First-principles data

Formula  Symmetry  Method  Result  measured
CrN2  #194  DFT (r2SCAN)  computed lowest direct bandgap 0.75 eV  -
Mn2FeCl6  #58  HSE06+D3  computed lowest direct bandgap 3.83 eV; volumetric mass density 3.32 g/cc  -
Tl2HgF6  #129  hybrid DFT (HSE06)  computed lowest direct bandgap 1.86 eV  -
TiCl2F  #131  hybrid DFT (HSE06)  computed lowest direct bandgap 2.86 eV  -
KCuCdSe2  I-4m2  DFT (r2SCAN)  computed lowest direct bandgap 1.10 eV  -
NaYSe2  #166  hybrid DFT (HSE06)  computed lowest direct bandgap 3.75 eV; volumetric mass density 4.37 g/cc; E_compound − E_competing phases -138 meV per atom  -
AgCuS  Cmcm  hybrid DFT (HSE06)  computed lowest direct bandgap 1.11 eV  AgCuS (room-temperature orthorhombic (beta), Cmc21): band gap 0.9 eV (optical diffuse reflectance)
Ba3Y4O9  #146  DFT-PBE  computed lowest direct bandgap 3.70 eV  band gap 5.59 eV (powder, diffuse reflectance)